## monoclinic Be8GeSi8Sb15 (C2)
HSEsol results
net magnetic moment μ: 0.00 Bohr magnetons per atom

## CaSc4Rh5 (P4/mmm)
DFT-r2SCAN results
ΔEf: -0.94 eV per atom

## Ta3W2 (I4/mmm), (103) surface
DFT-r2SCAN results
γ_surf: 3.18 J/m2

## monoclinic BiNaSeS (C2/m)
r2SCAN+rVV10 results
V/N: 25.1 Å³/atom

## (001) orthorhombic TiSc2N surface (Immm)
r2SCAN+rVV10 results
work function: 3.25 eV

## rhombohedral Mn2Fe3WP6O24 (R3)
r2SCAN+U results
density ρ: 3.81 g/cm3
energy relative to competing phases: 15 meV atom⁻¹

## orthorhombic Co6Ge2Si (Amm2), single copper impurity atom
DFT-r2SCAN results
enthalpy of dissolution per Cu atom: 0.15 eV
solution energy of Cu referenced to its chemical potential at saturation: 0.15 eV
misfit volume of Cu: 0.7 Å^3
ΔH_sol(saturation) − ΔH_sol(elemental reference): 0.00 eV

## cubic perovskite LAO
DFT-HSE06 results
ΔEf: -3.44 eV per atom
measured: LaAlO3 (perovskite, R-3c): formation enthalpy = -1801.6 kJ/mol (298 K)

## tetragonal MoW2 (I4/mmm)
DFT-r2SCAN results
ΔEf: -0.01 eV per atom

## Ag8In7NbTe8Se8 (C2), (22-1) surface
r2SCAN+rVV10 results
γ_surf: 0.43 J/m2

## Ca4Sb2S (I-42d), (001) surface
r2SCAN+rVV10 results
remark: perhaps lowered by a distortion
γ_surf: 0.79 J/m2

## hexagonal GaNb4C3 (P63/mmc)
DFT-r2SCAN results
shear modulus: 150 GPa
Young modulus: 370 GPa

## orthorhombic Sc3GeTe2 (Fddd), neutral Te vacancy
DFT-r2SCAN results
change in total cell magnetization due to one vacancy: 0.00 μB

## (101) orthorhombic SnY2Sb surface (Cmcm)
r2SCAN+rVV10 results
γ_surf: 0.87 J/m2

## monoclinic aluminium niobate
G0W0 with spin-orbit coupling results
theoretical bandgap energy: 5.44 eV

## orthorhombic Ag2GeS3 (Cmc21)
DFT-HSE06 results
theoretical bandgap energy: 1.63 eV
measured: band gap = 1.98 eV (optical absorption edge)